Computed values

NiCoS2 (P-4m2), +1.5% uniaxial strain along [100] / optB88-vdW / magnetic moment 0.00 Bohr magnetons per atom
OsHBr6 (#12), external pressure of 8 GPa / mBEEF / magnetic moment 0.00 Bohr magnetons per atom
SrCo2Ge2 (#139), lattice fixed to that of SrRu2Ge2 / optPBE-vdW / magnetic moment 0.22 Bohr magnetons per atom
Y3Fe2Hg (P4/mmm) / TASK (remark: not the ground state) / magnetic moment 0.64 Bohr magnetons per atom
Cr2CoAl3 (#123) / DFT (PBEsol) (remark: not the ground state) / magnetic moment 0.80 Bohr magnetons per atom
MnAsSe4 (#2) / MGGAC / magnetic moment 0.40 Bohr magnetons per atom
Co2B (C2/m) / r2SCAN meta-GGA / magnetic moment 0.85 Bohr magnetons per atom [expt.: Co2B (Al2Cu type, I4/mcm): saturation moment per atom = 0.507 μB (bulk magnetic measurements)]
L12 VPd3, +2.25% axial strain in the [111] direction / LAK (remark: not the ground state; doubtful) / magnetic moment 0.39 Bohr magnetons per atom
MnSbO2I (#11), lattice fixed to that of CdSbO2I / r2SCAN0 / magnetic moment 1.00 Bohr magnetons per atom
MnHfBr6 (#148) / DFT (PBEsol) / magnetic moment 0.62 Bohr magnetons per atom
CoRh2Ni (#119), lattice fixed to that of CoRh2Pt / r2SCAN meta-GGA / magnetic moment 1.25 Bohr magnetons per atom
L21 Co2MnGa, (111) biaxial strain, ε = +1% / r2SCAN meta-GGA / magnetic moment 1.11 Bohr magnetons per atom [expt.: unstrained Co2MnGa (L21 full Heusler (Cu2MnAl type), Fm-3m): saturation moment per atom = 1.012 μB (magnetometry)]
Cr2FeIr9 (P-3m1) / r2SCAN meta-GGA (remark: doubtful: two programs disagree under PBEsol) / magnetic moment 0.51 Bohr magnetons per atom
MnPt5 (#65), (010) biaxial strain, ε = -2% / SCAN+rVV10 / magnetic moment 0.86 Bohr magnetons per atom
FeMn4 (#87), external pressure of 4 GPa / optB86b-vdW / magnetic moment 0.00 Bohr magnetons per atom
YCo4Ga (F-43m), -3% uniaxial strain along [001] / SCAN / magnetic moment 1.04 Bohr magnetons per atom [expt.: unstrained YCo4Ga (alloy, P6/mmm): saturation moment per atom = 0.7167 μB (4 K, magnetisation to 9 T)]
B2 MnZn (Pm-3m), on the lattice of MnAl / DFT (PBEsol) / magnetic moment 1.37 Bohr magnetons per atom
tetragonal molybdenum(IV) oxide / HSE06 hybrid DFT / magnetic moment 0.67 Bohr magnetons per atom
RuCuBi2O6 (R3) / PBEsol+SOC (remark: not the ground state; doubtful: the cell's symmetry or starting geometry may have kept it from a lower structure) / magnetic moment 0.12 Bohr magnetons per atom
CrAlCl6 (#148) / DFT-LDA / magnetic moment 0.38 Bohr magnetons per atom
TiCo2In (#225) / PBEsol+SOC / magnetic moment 0.26 Bohr magnetons per atom
B2 CoHf (#221) / WC / magnetic moment 0.40 Bohr magnetons per atom
VZrCrRu (P4mm) / DFT (PBEsol) / magnetic moment 0.11 Bohr magnetons per atom
HfRePtSe6 (#156) / rVV10 / magnetic moment 0.10 Bohr magnetons per atom